Simulation summary

| Crystal | Symmetry | Case | Method | Remark | Result | measured |
|---|---|---|---|---|---|---|
| LiCaGa | P-6m2 | - | AM05 | - | ΔE$_f$ -0.23 eV per atom | - |
| NiSnBi$_2$O$_8$ | No. 12 | - | DFT (PBE) | - | cell volume per atom 13.8 Å^3/atom | - |
| Sn$_3$Se$_5$S | - | 2D sheet, strained +1% along both in-plane axes | DFT-LDA | - | CBM depth below vacuum 5.61 eV | - |
| SnGeSiN$_4$ | No. 8 | +1% biaxial strain parallel to (001) | PBE0@PBE | - | calculated lowest direct band-gap energy E$_{dir}$ 2.930 eV | - |
| NaLiS2 | P3m1 | - | DFT (PBE) | - | m$_e$* 0.48 m_e | - |
| MoCo$_2$Al | No. 123 | - | DFT (PBEsol) | - | cell volume per atom 12.2 Å^3/atom | - |
| InAlSb2 | R3m | -3% uniaxial strain along [0001], other dimensions held | GW (G₀W₀@PBE) | - | calculated lowest direct band-gap energy E$_{dir}$ 0.961 eV | - |
| manganese(II) telluride | No. 194 | +2% biaxial strain parallel to (11$\bar{2}$0) | MACE-MPA-0 (machine-learned potential) | - | cell volume per atom 24.5 Å^3/atom | unstrained MnTe (Fm-3m): volume 26.73 Å³/atom (diffraction) |
| ordered Mg$_{0.5}$Zn$_{0.5}$O | No. 6 | - | DFT (PBE) | - | ΔE$_f$ -2.03 eV per atom | - |
| AgCu$_{11}$Al$_4$ | No. 115 | at 6 gigapascals | DFT (PBE) | - | electronic density of states near the Fermi level (within about 0.4 eV) 0.293 states/eV per atom | - |
| Sb$_3$As | No. 166 | +3% biaxial strain parallel to (0001) | DFT-LDA | - | strain energy 16.29 meV atom⁻¹; average in-plane stress (tensile positive) 2.958 GPa | - |
| NiAs-type zirconium monotelluride | No. 194 | - | DFT (r2SCAN) | doubtful | mean Fermi velocity ⟨v$_F$⟩ 3.436 10⁵ m/s | - |
| YHF | No. 216 | at 12 gigapascals | MACE-MPA-0 (machine-learned potential) | - | softest optical mode frequency at q = 0 (negative if unstable) 249.3 cm⁻¹ | - |
| ordered CdSe$_{0.5}$Te$_{0.5}$ | No. 160 | +1.5% biaxial strain parallel to (0001) | Stillinger-Weber (force field) | - | strain energy 3.873 meV atom⁻¹; average in-plane stress (tensile positive) 1.354 GPa | - |
| RuCoSi2 | P4/mmm | +3% biaxial strain in the (001) plane | WC | - | electronic density of states near the Fermi level (within about 0.2 eV) 0.481 states/eV per atom | - |
| Ge$_5$Si$_7$ | No. 156 | +1% [1$\bar{1}$00] uniaxial strain | GFN1-xTB (tight binding) | - | strain energy 0.804 meV atom⁻¹; uniaxial stress (tension positive) 1.113 GPa | - |